BeZnS₂ (No. 31) by PBEsol on HSE06 bands + spin-orbit coupling -> μ_n (directional avg., T = 300 K) 182.3 cm² V⁻¹ s⁻¹, μ_h (300 K, directional average) 52.12 cm² V⁻¹ s⁻¹
CaMgS₂ (No. 63) by DFT (LDA) -> lowest zone-center optical phonon frequency (negative if imaginary) 89.79 cm-1
MgTi₅ (No. 187), under 10 GPa by PET-OMAD-S (machine-learned potential) -> cell volume per atom 15.9 Å³ per atom
anhydrous magnesium sulfate (No. 31) by DFT-PBEsol -> cell volume per atom 10.8 Å³ per atom [expt.: MgSO4 (Pnma): volume 11.39 Å³/atom (300 K, diffraction)]
Sr₂Au₄ZnAgAl₄ (No. 12), under 2 GPa by PET-MAD-S 1.6 (machine-learned potential) -> lowest zone-center optical phonon frequency (negative if imaginary) 37.99 cm-1
MgCd3S2Se2 (R3m), on the lattice of MgPb3S2Se2 by DFT-PBEsol -> calculated band gap E_g 0.39 eV
famatinite (Cu₃SbS₄), biaxially strained by +0.8% in the (100) plane by DFT-r2SCAN -> lattice constant c 10.82 angstrom, density 4.697 g/cc, mean nearest-neighbour (NN) spacing 2.311 angstrom, distance from antimony to the closest atom in its first coordination shell 2.443 angstrom, maximum distance from Sb to its first-shell neighbors 2.443 angstrom, (100) out-of-plane strain -1.003 % [expt.: unstrained Cu3SbS4 (famatinite, I-42m): a = 5.385, c = 10.754 Å (300 K), density 4.52 g/cm³ (given as specific gravity)]
CdPdNiIn (No. 216), in the unit cell of MgPdNiIn by LAK -> net magnetic moment μ 0.00 μB per atom
InGaAlP₃ (No. 186) by GAM -> formation energy per atom -0.11 eV/atom
ZrNbVW (No. 216) by AM05 -> cell volume per atom 16.7 Å³ per atom
Ni₄In₅Sn₃ (No. 215) by PET-OMat-S (machine-learned potential) -> cell volume per atom 20.2 Å³ per atom
Mg₂AgAlSe₄ (No. 121), biaxially strained by +1.6% in the (001) plane by BEEF-vdW -> cell volume per atom 26.7 Å³ per atom
AgZnBi (No. 12) by MACE-MPA-0 (machine-learned potential) -> lowest zone-center optical phonon frequency (negative if imaginary) 26.70 cm-1
Na₂Li₂SnO₄ (No. 12), -1.5% strain applied along the [100] axis by CAM-B3LYP -> calculated band gap E_g 6.90 eV
MgInSc2Ni (Cmcm) by TM -> cell volume per atom 19.4 Å³ per atom
Ag₂Rh₃Zn (No. 123), in the unit cell of Ag₂Cu₃Zn by DFT-HSE06 -> DOS within ~0.2 eV of E_F 0.581 states/eV per atom, DOS spin polarization near E_F -51.69 %, maximum site-projected spin moment 1.286 μB
ordered Hf₀.₂₅Ti₀.₇₅Zn (No. 139) by DFT (LDA) (remark: doubtful: it includes the strain energy of another functional's geometry) -> mixing enthalpy with respect to P4/mmm TiZn and P4/mmm HfZn 16.80 meV/atom
AgErS2 (R-3m) by WC -> net magnetic moment μ 0.74 μB per atom
α-iron disilicide by LAK -> DOS within ~0.2 eV of E_F 0.377 states/eV per atom, mean carrier speed at the Fermi energy 2.617 10⁵ m/s
Lu2Si2O7 (C2/m) by PBEsol+D3(BJ) -> formation energy per atom -3.34 eV/atom
CsVCl₆ (No. 12) by DFT-HSE06 -> formation energy per atom -1.34 eV/atom
BaMgCu2Al2 (P-3m1) by PET-MAD-S 1.6 (machine-learned potential) -> lowest zone-center optical phonon frequency (negative if imaginary) 73.08 cm-1
Y₃GaN (No. 221) by MACE-MPA-0 (machine-learned potential) -> speed of sound (longitudinal, polycrystalline) 5.639 km/s, aggregate shear-wave velocity V_S 3.390 km/s, Θ_D (elastic) 401.7 K
cristobalite-type aluminium orthophosphate (No. 82), +2.25% strain applied along the [100] axis by DFT-r2SCAN -> calculated band gap E_g 6.39 eV [expt.: unstrained AlPO4 (phase not stated): optical gap 8.1 eV]